crystal, symmetry, system, functional, volume [Å³ per atom], observed
MnP-type NiGe, -, -, GGA-PBEsol, 13, volume 13.40 Å³/atom (diffraction)
10H-SiC, "P3m1, No. 156", -, GGA-PBEsol, 10, volume 10.34 Å³/atom (diffraction)
simple cubic Bi, -, pressurized to 2 GPa, GGA-PBE, 34, "Bi (R-3m) at ambient pressure: volume 34.99 Å³/atom (4 K, diffraction)"
trigonal GaBP2, "P3m1, No. 156", (0001)-plane biaxial strain: +0.5%, GGA-PBEsol, 16, -
AuCu3-type Tl3Y, "Pm-3m, No. 221", -, r²SCAN, 27, volume 25.63 Å³/atom (diffraction)
Ni2In-type Rb2S, P63/mmc, -, SevenNet-l3i5+D3(BJ) (machine-learned potential), 32, Rb2S (Fm-3m): volume 37.31 Å³/atom (diffraction)
chalcopyrite CuGaS2, I-42d, -, PBE+D3, 19, volume 18.75 Å³/atom (diffraction)
tetragonal AgMo, "P4/nmm, No. 129", -, GGA-PBE, 17, -
Ge2Bi2Te5, Cm, -, r²SCAN, 33, -
orthorhombic AgW4, "Fmmm, No. 69", (001)-plane biaxial strain: -1.2%, EAM (force field), 16, -
hexagonal RuPdSi, "P-62m, No. 189", -, GGA-PBEsol, 14, -
monoclinic NbTaP2, "Cm, No. 8", pressurized to 3 GPa, PET-MAD-S 1.6 (machine-learned potential), 16, -
rhombohedral Al3GaSb4, "R3m, No. 160", (0001)-plane biaxial strain: +1.5%, GGA-PBE, 31, -
MnB4, Pnnm, spins alternating (001) planes, GGA-PBE, 7, MnB4 (C2/m): volume 7.33 Å³/atom (diffraction)
rhombohedral ZnGeN2, "R3m, No. 160", (0001)-plane biaxial strain: -0.8%, GGA-PBE, 12, unstrained ZnGeN2 (Pna21): volume 11.40 Å³/atom (diffraction)
TbAs, Fm-3m, -, MACE-MPA-0 (machine-learned potential), 25, volume 24.73 Å³/atom (diffraction)